{"compound": "B2 NiMn", "space_group": "Pm-3m", "system": "-1.5% uniaxial strain along [111]", "method": "MEAM (force field)", "volume [Å³/atom]": 12, "measured": "unstrained NiMn (Pm-3m): volume = 13.23 Å³/atom (diffraction)"}
{"compound": "Li4C2PN3", "space_group": "Amm2, orthorhombic", "method": "PET-OMAD-S (machine-learned potential)", "volume [Å³/atom]": 14}
{"compound": "Sr3Fe2O5Br2", "space_group": "I4/mmm, tetragonal", "method": "PBE+D3(BJ)", "volume [Å³/atom]": 16, "measured": "volume = 16.56 Å³/atom (diffraction)"}
{"compound": "Pb3CdSeTe3", "space_group": "Pmmm, orthorhombic", "system": "uniaxially strained by -1.2% along [010]", "method": "GGA-PBE", "volume [Å³/atom]": 32}